{"formula": "α′-Ga2S3", "sg": "Cc", "xc": "DFT (r2SCAN)", "maximum Gamma-point phonon wavenumber with the LO-TO correction [cm^-1]": 432, "expt.": "Ga2S3 (γ, F-43m): zone-centre LO phonon = 10.8 THz, or 360 cm⁻¹ (298 K, infrared reflectivity)"}
{"formula": "hexagonal V6BaO11", "sg": "P63/mmc", "xc": "BEEF-vdW", "site-resolved spin magnetic moment of V [Bohr magnetons]": 1.36}
{"formula": "orthorhombic Dy2Ba3P4S16", "sg": "Pbcn", "case": "with r2SCAN cell and atomic positions", "xc": "r2SCANh", "remark": "4f levels left out", "calculated minimum direct energy gap [eV]": 3.38}
{"formula": "tetragonal CuBiOSe", "sg": "P4/nmm", "xc": "vdW-DF3-opt2", "rigidity modulus μ of the isotropic aggregate [GPa]": 33.1, "E (polycrystalline average) [GPa]": 87.5, "ν (polycrystalline)": 0.323, "elastic tensor component C11 [GPa]": 146, "elastic tensor component C12 [GPa]": 64.7, "elastic tensor component C13 [GPa]": 60.7, "expt.": "Young's modulus = 76.5 GPa (298 K), Poisson's ratio = 0.25 (298 K)"}
{"formula": "monoclinic CuO", "sg": "C2/c", "xc": "r2SCANh", "remark": "it relaxed far from the starting structure", "site-resolved spin magnetic moment of Cu [Bohr magnetons]": 0.67, "expt.": "ordered moment = 0.6 μB (for Cu, approximate)"}
{"formula": "orthorhombic Ba3GeS5", "sg": "Pnma", "xc": "PBE0", "volume [Å³ per atom]": 27.9, "expt.": "volume = 27.49 Å³/atom (296 K, diffraction)"}
{"formula": "cubic K2HgC4N4", "sg": "Fd-3m", "xc": "rev-vdW-DF2", "volume [Å³ per atom]": 23.9, "expt.": "volume = 23.61 Å³/atom (diffraction)"}
{"formula": "β-HfB2O5", "xc": "vdW-DF3-opt2", "calculated minimum direct energy gap [eV]": 4.51}
{"formula": "rutile-type RuO2", "xc": "PBE0", "volume [Å³ per atom]": 10.4, "expt.": "volume = 10.46 Å³/atom (diffraction)"}
{"formula": "tetragonal Bi2O2Se", "sg": "I4/mmm", "xc": "revTPSS", "unit cell dimension a [Å]": 3.895, "cell length c [Å]": 12.165, "expt.": "a = 3.88, c = 12.16 Å (tetragonal layered)"}
{"formula": "trigonal Nb2Mn4O9", "sg": "P-3c1", "xc": "r2SCAN+D4", "unit cell dimension a [Å]": 5.275, "cell length c [Å]": 14.246, "expt.": "a = 5.177, c = 14.168 Å (diffraction)"}
{"formula": "α-Zr", "xc": "DFT (PBE)", "volume [Å³ per atom]": 23.4, "expt.": "volume = 23.28 Å³/atom (diffraction)"}
{"formula": "monoclinic SnTl2S3", "sg": "C2/m", "xc": "HSE06+D3", "unit cell dimension a [Å]": 22.663, "lattice parameter b [Å]": 3.816, "cell length c [Å]": 7.304, "β [degrees]": 95.33}
{"formula": "C15 Pt2Gd", "xc": "revPBE+D3", "site-resolved spin magnetic moment of Gd [Bohr magnetons]": 6.94}
{"formula": "NaCl-type CaTe", "case": "geometry from r2SCAN plus rVV10 nonlocal correlation", "xc": "r2SCANh", "calculated minimum direct energy gap [eV]": 3.61}
{"formula": "pyrochlore AgSbO3", "xc": "BLYP", "volume [Å³ per atom]": 14.7, "expt.": "volume = 13.44 Å³/atom (298 K, diffraction)"}
{"formula": "SnTi2C MAX phase", "xc": "B3LYP", "K_0 [GPa]": 131, "expt.": "bulk modulus = 152 GPa (MAX phase)"}
{"formula": "orthorhombic In4Ba5Te4S7", "sg": "Imm2", "case": "geometry from r2SCAN plus rVV10 nonlocal correlation", "xc": "PBE0", "calculated minimum direct energy gap [eV]": 2.70, "expt.": "band gap = 2.13 eV (optical absorption edge)"}
{"formula": "Pd", "xc": "vdW-DF2", "magnetic moment [μB per atom]": 0.34}
{"formula": "GaN", "case": "with r2SCAN cell and atomic positions", "xc": "r2SCANh", "calculated minimum direct energy gap [eV]": 3.07, "expt.": "band gap = 3.5 eV (hexagonal, 0 K)"}
{"formula": "spinel Cr2ZnO4", "xc": "DFT (PBEsol)", "unit cell dimension a [Å]": 8.265, "expt.": "a = 8.32 Å (spinel)"}
{"formula": "CdCl2-type NiCl2", "sg": "R-3m", "xc": "MS2", "magnetic moment [μB per atom]": 0.67}
{"formula": "hexagonal GaPtMn", "sg": "P63/mmc", "xc": "revPBE", "formation enthalpy [eV/atom]": -0.48}
{"formula": "AgAuTe4", "sg": "P2/c", "xc": "vdW-DF2", "K_0 [GPa]": 24, "expt.": "bulk modulus = 41.1 GPa (low-pressure monoclinic P2/c, single crystal, 300 K, high-pressure XRD)"}
{"formula": "orthorhombic CuLa3O2S3", "sg": "Pnma", "case": "with r2SCAN cell and atomic positions", "xc": "an optimally tuned hybrid with spin-orbit coupling", "calculated energy gap [eV]": 2.22}
{"formula": "LiH", "sg": "Fm-3m", "case": "on the r2SCAN structure", "xc": "r2SCAN0", "calculated minimum direct energy gap [eV]": 5.09}
{"formula": "Ni2TaAl", "sg": "Fm-3m", "xc": "BLYP", "unit cell dimension a [Å]": 6.054, "expt.": "a = 5.96 Å"}
{"formula": "γ-Ni31Si12", "xc": "DFT (PBE)", "magnetic moment [μB per atom]": 0.00}
{"formula": "eta-carbide-type Ni2Ti4O", "xc": "PBE0", "unit cell dimension a [Å]": 11.278, "expt.": "a = 11.328 Å (X-ray and neutron powder diffraction)"}
{"formula": "EuRu4Sb12", "sg": "Im-3", "xc": "hybrid DFT (HSE06)", "formation enthalpy [eV/atom]": -0.44}
{"formula": "scheelite-type WEuO4", "xc": "RPBE", "magnetic moment [μB per atom]": 1.17}
{"formula": "Rb(H2SeO3)(HSeO3)", "sg": "P212121", "xc": "revPBE+D3", "unit cell dimension a [Å]": 5.993, "lattice parameter b [Å]": 6.333, "cell length c [Å]": 17.959, "expt.": "a = 5.899, b = 6.243, c = 17.909 Å (diffraction, on the paper's own axes)"}